[HSE06] orthorhombic Zn₂AlNS₂ in Cmc2₁: calculated minimum vertical band gap = 3.658 eV, mh* (harmonic average over directions) = 0.573 m_0
[GW (G0W0 from r2SCAN)] cubic Pb₂YSbO₆ in Fm-3m, on the lattice of Ba2YSbO6: calculated minimum vertical band gap = 2.866 eV, median ħω of optical transitions = 6.302 eV
[r2SCAN] trigonal InScN₂ in P-3m1, on the lattice of GaScN2: calculated minimum vertical band gap = 2.358 eV
[HSE06+D3(BJ)] trigonal Hf₃PtS₈ in P-3m1: calculated minimum vertical band gap = 2.244 eV
[GLLB-SC] cubic calcium zirconate in Pm-3m: calculated minimum vertical band gap = 6.736 eV
[PBEsol] PtHgF6 in R-3, +1.6% uniaxial strain along [0001]: calculated minimum vertical band gap = 1.742 eV
[r2SCAN+D3(BJ)] triclinic C₁₀H₆Br₆N₂O₂ in P-1: calculated minimum vertical band gap = 2.351 eV
[r2SCAN] post-perovskite magnesium metagermanate in Cmcm, at 2 GPa: calculated minimum vertical band gap = 3.726 eV [observed: MgGeO3 (Pbca) at ambient pressure: optical gap 5.68 eV (polycrystal, 295 K, diffuse reflectance)]
[HSE06] monoclinic C₁₃H₁₁Br₂N₂Sb in Cm, -1% biaxial strain in the (001) plane: calculated minimum vertical band gap = 3.003 eV, energy difference ΔE with respect to the unstrained lattice = 0.063 meV atom⁻¹, mean in-plane stress σ∥ (positive = tensile) = -0.077 GPa
[GW (G0W0 from PBEsol)] Sr4MgZnSb4 in Cm, +1.5% biaxial strain in the (001) plane, other dimensions held: calculated minimum vertical band gap = 1.177 eV
[r2SCAN] rhombohedral CsSbTe₂ in R3m: calculated minimum vertical band gap = 1.381 eV
[PBEsol] monoclinic CuAl₂S₃I in Cm: calculated minimum vertical band gap = 1.548 eV
[r2SCAN+D3(BJ)] C28H14I2N4 in P-1 (remark: doubtful: the gap is so narrow that the bands may be crossed or inverted): calculated minimum vertical band gap = 0.166 eV
[PBEsol] rhombohedral CdSiCl₆ in R-3: calculated minimum vertical band gap = 2.453 eV
[GW (G0W0 from r2SCAN)] tetragonal Pb₄CdS₃Se₂ in I4/mmm, -1.2% uniaxial strain along [001]: calculated minimum vertical band gap = 1.054 eV
[mBEEF] monoclinic C₆Cl₄S₄ in P2₁/c: calculated minimum vertical band gap = 1.576 eV